DFT results

ordered ZnS0.75Se0.25 (Pm), uniaxially strained by +1.5% along [001], zero transverse strain; mBJ; theoretical smallest direct gap: 3.271 eV
BeCdSSe (Cm); HSE06@PBE; theoretical smallest direct gap: 2.531 eV
lanthanum lutetium indium oxide LaLuIn2O6 (I-42m); DFT-LDA; theoretical smallest direct gap: 2.153 eV
disodium telluride (P63/mmc), 0.5 GPa; PBE0+D4; theoretical smallest direct gap: 2.374 eV
ordered Cd0.5Zn0.5Te (P3m1), -1.5% (0001) biaxial strain; hybrid DFT (HSE06); theoretical smallest direct gap: 1.678 eV
SnCdSiGeO7 (P1), -1% (001) biaxial strain; DFT (PBE); theoretical smallest direct gap: 2.321 eV
H4ScNF4 (I4/mcm); PBE+D3(BJ); theoretical smallest direct gap: 6.048 eV
ordered AlSb0.25P0.75 (P-43m); GW (G₀W₀@PBE); theoretical smallest direct gap: 1.150 eV
zinc-blende Si0.5Ge0.5, +0.75% (001) biaxial strain; hybrid DFT (HSE06); theoretical smallest direct gap: 2.016 eV
magnesium cadmium zinc oxide Mg2CdZnO4 (P4/mmm), +1.5% (001) biaxial strain; DFT-LDA (remark: doubtful: the gap is so narrow that the bands may be crossed or inverted); theoretical smallest direct gap: 2.338 eV
Ta2Li16P8O (R-3); DFT (PBEsol); theoretical smallest direct gap: 1.890 eV
ordered Cd0.5Zn0.5Se (P3m1); DFT (r2SCAN); theoretical smallest direct gap: 1.231 eV; vs observed: Cd0.5Zn0.5Se (alloy, F-43m): band gap = 2.1 eV (experimental value quoted from Adachi's 2009 compilation)
Sb2OTe2, two-dimensional crystal, in-plane ε_xx = ε_yy = +1.5%; HSE06@PBE; theoretical smallest direct gap: 1.741 eV
Tl2CdSnTe4 (I-42m), +0.75% uniaxial strain along [110]; PBE0@PBE; theoretical smallest direct gap: 1.680 eV
Ga3P2As (Imm2); DFT (PBE); theoretical smallest direct gap: 1.048 eV
CrMoO6 (Pm), on the lattice of WMoO6; hybrid DFT (HSE06) (remark: doubtful); theoretical smallest direct gap: 2.347 eV